Computed values

Task: estimate the HISS result for ZrCl4 [I-42m] (at 8 GPa).
Answer: calculated band gap 5.57 eV

Q: What does r2SCAN give for monoclinic YNbSe4 [C2/c, no. 15] (remark: doubtful: the gap is so narrow that the bands may be crossed or inverted)?
A: The calculated band gap is 0.09 eV.

Q: What does evGW0@r2SCAN give for monoclinic Sr2Zn3CdO6 [C2, no. 5] (on the lattice of Ba2Zn3CdO6)?
A: The calculated band gap is 2.39 eV.

Q: What does RS-DDH+SOC give for InBiTa2O8 [P-1] (-0.8% biaxial strain in the (001) plane)?
A: The calculated band gap is 4.65 eV.

Task: estimate the DD-RSH-CAM result for tetragonal La2Hf2O5Se2 [I4/mmm, no. 139].
Answer: calculated band gap 3.30 eV

Task: estimate the HSE06 result for CuInAl3GaO8 [R3m] (-1.5% biaxial strain in the (0001) plane).
Answer: calculated band gap 1.62 eV

Task: estimate the HISS+SOC result for tetragonal Cd4SnSb [P4/mmm, no. 123] (on the lattice of Mg4SnSb).
Answer: calculated band gap 0.00 eV

Q: What does HISS give for Al2Se3 [Cc] (+2% biaxial strain in the (001) plane, other dimensions held)?
A: The calculated band gap is 3.39 eV.
In the lab, unstrained Al2Se3 (Cc) shows a band gap of 3.1 eV.